## cubic NbNiSi in F$\bar{4}$3m, -1.5% biaxial strain in the (111) plane
SevenNet-0 (machine-learned potential) results
average volume per atom: 15.0 Å³ per atom

## tetragonal GeSi$_{7}$ in P$\bar{4}$m2, -1% biaxial strain in the (001) plane
DFT-PBE results
average volume per atom: 20.6 Å³ per atom

## trigonal BeCd$_{3}$S$_{6}$Zn$_{2}$ in P3m1
DFT-PBEsol results
average volume per atom: 21.1 Å³ per atom

## cubic Be$_{4}$O$_{7}$Te in F$\bar{4}$3m
PBE+D3(BJ) results
average volume per atom: 9.2 Å³ per atom
experimental value: volume = 9.06 Å³/atom (diffraction)